Simulation summary

Compound, Space group, System, Functional, Result, experimental value
NbMoB4, Pmmm, -, DFT (PBE), density of electronic states g(E) within roughly 0.2 eV on either side of the Fermi level 0.402 states/eV per atom, -
zinc-blende silicon carbide, -, +1.2% uniaxial strain along [110], MACE-MPA-0 (machine-learned potential), volume per atom 10.6 Å³ per atom, unstrained SiC (F-43m): volume 10.35 Å³/atom (diffraction)
In2GeSiO7, No. 8, +1% uniaxial strain along [010], DFT (PBEsol), volume per atom 12.5 Å³ per atom, -
ordered FeSn0.5Ge0.5, No. 187, -, DFT (PBE), density of electronic states g(E) within roughly 0.4 eV on either side of the Fermi level 0.791 states/eV per atom; spin polarization P close to the Fermi level -38.69 %; largest local spin magnetic moment μ_spin 1.586 Bohr magnetons, -